NbLuO4 (space group Cmmm, no. 65); PBEsol; calculated band gap E_g 2.27 eV
wurtzite ZnO (space group P63mc), at 2 GPa; revPBE; calculated direct band gap 0.909 eV; vs measured: ZnO (wurtzite, P63mc) at ambient pressure: band gap = 3.2 eV
Nb (space group Fm-3m, no. 225); LDA; average DOS within approximately ±0.2 eV of the Fermi level 1.553 states/eV per atom; mean Fermi velocity ⟨v_F⟩ 4.865 10⁵ m/s
Hf2CaBaO6 (space group Pm, no. 6), +2.25% axial strain in the [010] direction; PBEsol; V/N 14.2 A^3/atom
WS3 (space group P4/ncc, no. 130); PBEsol; density ρ 4.832 g cm⁻³; nearest-neighbor distance averaged over all atoms 2.195 Å; cell parameter a 5.792 Å; unit cell dimension c 11.47 Å; S-site bond distance averaged over the first neighbor shell 2.264 Å
hexagonal-diamond Ge, biaxial ε_∥ = -0.75%, (0001) plane; Tersoff (force field); lowest optical-branch frequency at the BZ center (negative for an imaginary mode) 112.6 cm^-1
AlGaIn3Sb5 (space group P1, no. 1), ordering with Cm symmetry, 42% of pairs unlike; PET-OMat-S (machine-learned potential); V/N 33.8 A^3/atom
Mn2AlB2 MAB phase (space group Cmmm), +1.2% uniaxial strain along [100]; PBE; V/N 9.1 A^3/atom; vs measured: unstrained Mn2AlB2 (Cmmm): volume = 9.35 Å³/atom (diffraction)
fcc Fe; EAM (force field) (remark: not the ground state); arithmetic mean of the Voigt and Reuss shear moduli 28.67 GPa; Young's modulus (Voigt–Reuss–Hill average) 78.59 GPa; elastic stiffness constant C11 105.6 GPa; elastic stiffness constant C12 98.76 GPa; elastic stiffness constant C44 80.00 GPa; vs measured: Young's modulus = 120 GPa (austenite (fcc), 1185 K, dynamic technique), C11 = 154 GPa (fcc, 1428 K), C12 = 122 GPa (γ (fcc), single crystal, 1428 K, adiabatic, approximate), C44 = 77 GPa (γ (fcc), single crystal, 1428 K, adiabatic, approximate); Fe (Im-3m): shear modulus = 80.26 GPa (298 K)
Ti2CaSr2O7 (space group I4mm, no. 107), biaxial ε_∥ = +0.75%, (100) plane; PET-MAD-S 1.6 (machine-learned potential); E(ε) − E(0) 1.400 meV/atom; mean biaxial stress (tension positive) 2.330 GPa
Co3La2 (space group Cmce, no. 64), +2% axial strain in the [100] direction; PBE; V/N 19.2 A^3/atom; vs measured: unstrained Co3La2 (Cmce): volume = 19.59 Å³/atom (diffraction)
rhombohedral perovskite AlBiO3, P = 5 GPa; PBEsol; V/N 10.7 A^3/atom